Within PBEsol, Fr2NaLiTe2 (P-4m2) is found to have a formation energy per atom of -1.0 eV/atom.

Within MACE-MPA-0 (machine-learned potential), Y5NiTe4 (I4/m) is found to have a bulk modulus B of 55 GPa.

Within MACE-MPA-0 (machine-learned potential), RuAl5 (P-3m1) is found to have a bulk modulus B of 92 GPa.

Within r²SCAN, Ga5P3As2 (C2) ((010) in-plane biaxial strain of -2%) (remark: doubtful) is found to have a CBM effective mass of 0.30 m₀.

CsMg2Pb2As3 (Pmmm) was studied in r²SCAN, where its density of states within about 0.2 eV of the Fermi energy equals 0.104 states/eV per atom.

Hf4InC3 (P63/mmc) was studied in r²SCAN, where its spectral reflectance at 589 nm equals 49.66 %, its index of refraction at 589 nm equals 3.258, its index of refraction at 193 nm equals 1.866 and its extinction coefficient at 193 nm equals 1.809.

La3Te4 (I-43d) was studied in PBEsol, where its D_calc equals 7.126 g cm⁻³, its mean NN distance equals 3.235 angstrom, its a equals 9.525 angstrom and its avg. NN distance at the La site (8 neighbors) equals 3.298 angstrom. In the lab, it shows a = 9.628 Å (diffraction).

Within HSE06, MgGa6Al (P4/mmm) (at 10 GPa) is found to have a calculated band-gap energy of 0.0 eV.

Lu2Sc6SbAs7 (Imm2) (under uniaxial strain of +1% in the [010] direction) was studied in r²SCAN, where its atomic volume equals 22 A^3/atom.

CsRbNiCl5 (Imm2) was studied in PET-OMat-S (machine-learned potential), where its atomic volume equals 33 A^3/atom.

AgAuZnGeTe4 (I-4) was studied in LDA (remark: doubtful: it includes the strain energy of another functional's geometry), where its formation energy per atom equals 0.1 eV/atom.

Within TM, CdZn4S2Se3 (Imm2) is found to have a directionally averaged hole effective mass (harmonic mean) of 0.321 m₀.

Ag2Zn5Al (I4/mmm) (initial space group I4/mmm) was studied in SevenNet-0 (machine-learned potential), where its formation energy per atom equals -0.1 eV/atom.

Within HSE06@PBE, InAl5P6 (C222) (-0.75% biaxial strain in the (001) plane) is found to have a calculated min. direct gap of 2.359 eV.

Within PBEsol, MgPb5Se2Te4 (P3m1) (remark: without LO-TO splitting) is found to have a highest Γ-point phonon frequency of 204 cm-1.

In2TiF6 (C2/m) was studied in WC, where its formation energy per atom equals -2.7 eV/atom.

Within SCAN+rVV10, V6Cr2Mo3In (Immm) is found to have a density of states within about 0.4 eV of the Fermi energy of 0.766 states/eV per atom.

Within PBEsol, NiCu2Sn4 (C2/m) is found to have a formation energy per atom of -0.1 eV/atom.

epsilon-Ti2N (P42/mnm) (+1.5% shear strain between [110] and [001]) was studied in HSE06, where its calculated band-gap energy equals 0.0 eV.

strontium cobalt tungstate (Fm-3m) was studied in HSE06, where its net spin moment equals 0.3 μ_B/atom.

NpCuPO (P4/nmm) was studied in BLYP, where its net spin moment equals 0.8 μ_B/atom.

Within LDA, MnFe5Pt2 (I4/mmm) is found to have a net spin moment of 2.0 μ_B/atom.

Within PET-MAD-S 1.6 (machine-learned potential), BaGeBr6 (Fm-3m) (remark: without LO-TO splitting) is found to have a highest Γ-point phonon frequency of 208 cm-1.

Within r²SCAN+rVV10, Pb2Cd4SSe5 (P3m1) is found to have a formation energy per atom of -0.6 eV/atom.